{"formula": "Mo2S3Te", "sg": "P3m1", "case": "-1.5% uniaxial strain along [0001]", "xc": "PBE+D3(BJ)", "a [Å]": 3.233, "lattice constant c [Å]": 12.27, "mass density [g/cm3]": 6.214, "nearest-neighbor distance averaged over all atoms [Å]": 2.457, "minimum first-shell distance around S [Å]": 2.395, "largest S–ligand distance in the first coordination shell [Å]": 2.419}
{"formula": "rhombohedral InSbSe3", "sg": "#160", "case": "at a pressure of 8 GPa", "xc": "r²SCAN", "a [Å]": 3.937, "lattice constant c [Å]": 25.21, "mass density [g/cm3]": 6.970, "nearest-neighbor distance averaged over all atoms [Å]": 2.713, "In-site bond length averaged over the 6 nearest neighbours [Å]": 2.836, "lab value": "InSbSe3 (α, orthorhombic) at ambient pressure: density = 6.07 g/cm³"}
{"formula": "Zr3Ag3Hg2", "sg": "Pmm2", "case": "at 4 GPa", "xc": "PBEsol", "a [Å]": 4.910, "b-axis lattice constant [Å]": 5.819, "lattice constant c [Å]": 5.262, "mass density [g/cm3]": 11.03, "nearest-neighbor distance averaged over all atoms [Å]": 2.879, "minimum first-shell distance around Ag [Å]": 2.828}
{"formula": "Ge3Si3N8", "sg": "R3", "case": "-3.6% biaxial strain in the (0001) plane", "xc": "PBE", "a [Å]": 9.097, "lattice constant c [Å]": 5.907, "mass density [g/cm3]": 4.874, "nearest-neighbor distance averaged over all atoms [Å]": 1.744, "minimum first-shell distance around Si [Å]": 1.720, "largest Si–ligand distance in the first coordination shell [Å]": 1.757}
{"formula": "orthorhombic Sn3Pb3Si2", "sg": "#25", "case": "at a pressure of 0.5 GPa", "xc": "PBEsol", "a [Å]": 4.392, "b-axis lattice constant [Å]": 4.488, "lattice constant c [Å]": 13.16, "mass density [g/cm3]": 6.617, "nearest-neighbor distance averaged over all atoms [Å]": 2.726, "minimum first-shell distance around Pb [Å]": 2.698}
{"formula": "Li2FeNi3O8", "sg": "R-3m", "case": "+1.5% uniaxial strain along [0001]", "xc": "PBEsol", "remark": "doubtful", "a [Å]": 5.641, "lattice constant c [Å]": 13.99, "mass density [g/cm3]": 4.832, "nearest-neighbor distance averaged over all atoms [Å]": 1.898, "minimum first-shell distance around Li [Å]": 1.934, "largest Li–ligand distance in the first coordination shell [Å]": 1.945}
{"formula": "orthorhombic Dy5Ni2Cd4", "sg": "#55", "xc": "PBE", "a [Å]": 7.882, "b-axis lattice constant [Å]": 18.05, "lattice constant c [Å]": 3.581}
{"formula": "hexagonal NaNbS2", "sg": "#194", "xc": "PBEsol", "a [Å]": 3.375, "lattice constant c [Å]": 14.18, "mass density [g/cm3]": 4.274, "nearest-neighbor distance averaged over all atoms [Å]": 2.562, "minimum first-shell distance around Nb [Å]": 2.485, "largest Nb–ligand distance in the first coordination shell [Å]": 2.485, "lab value": "a = 3.336, c = 14.52 Å"}
{"formula": "cubic Dy3Fe12Pd8Si6", "sg": "#225", "xc": "PBE", "a [Å]": 11.96}
{"formula": "orthorhombic FeNiCdZn", "sg": "#25", "case": "under biaxial strain of -1.2% in the (001) plane", "xc": "PBE", "a [Å]": 2.721, "b-axis lattice constant [Å]": 4.320, "lattice constant c [Å]": 4.850, "mass density [g/cm3]": 8.513, "nearest-neighbor distance averaged over all atoms [Å]": 2.614, "minimum first-shell distance around Ni [Å]": 2.557}
{"formula": "monoclinic Ge4S2SeTe", "sg": "#6", "case": "under biaxial strain of -2% in the (001) plane", "xc": "rev-vdW-DF2", "a [Å]": 4.201, "b-axis lattice constant [Å]": 3.833, "lattice constant c [Å]": 11.40, "mass density [g/cm3]": 5.143, "nearest-neighbor distance averaged over all atoms [Å]": 2.535, "minimum first-shell distance around Te [Å]": 2.766}
{"formula": "tetragonal LaNi2P2", "sg": "#139", "xc": "PBE", "a [Å]": 4.009, "lattice constant c [Å]": 9.651, "mass density [g/cm3]": 6.812, "nearest-neighbor distance averaged over all atoms [Å]": 2.470, "minimum first-shell distance around Ni [Å]": 2.311, "largest Ni–ligand distance in the first coordination shell [Å]": 2.311, "lab value": "a = 4.014, c = 9.647 Å (room-temperature powder XRD)"}
{"formula": "Cd3ZnS3Se", "sg": "R3m", "xc": "PBEsol", "a [Å]": 8.143, "lattice constant c [Å]": 10.03, "mass density [g/cm3]": 4.995, "nearest-neighbor distance averaged over all atoms [Å]": 2.422, "minimum first-shell distance around Se [Å]": 2.447, "largest Se–ligand distance in the first coordination shell [Å]": 2.602}
{"formula": "orthorhombic MgZnSSe", "sg": "#25", "case": "+1% axial strain in the [001] direction", "xc": "PBE", "a [Å]": 4.006, "b-axis lattice constant [Å]": 4.040, "lattice constant c [Å]": 5.786, "mass density [g/cm3]": 3.559, "nearest-neighbor distance averaged over all atoms [Å]": 2.437, "minimum first-shell distance around Mg [Å]": 2.469}
{"formula": "tetragonal MnFe6Pt", "sg": "#123", "case": "-0.5% axial strain in the [110] direction", "xc": "PBEsol", "a [Å]": 4.030, "lattice constant c [Å]": 5.759, "mass density [g/cm3]": 10.39, "nearest-neighbor distance averaged over all atoms [Å]": 2.455, "minimum first-shell distance around Mn [Å]": 2.522, "largest Mn–ligand distance in the first coordination shell [Å]": 2.522}
{"formula": "hexagonal NbMoTe4", "sg": "#187", "case": "-3% axial strain in the [11-20] direction", "xc": "rVV10", "a [Å]": 3.681, "lattice constant c [Å]": 14.07, "mass density [g/cm3]": 7.166, "nearest-neighbor distance averaged over all atoms [Å]": 2.791, "minimum first-shell distance around Nb [Å]": 2.818, "largest Nb–ligand distance in the first coordination shell [Å]": 2.838}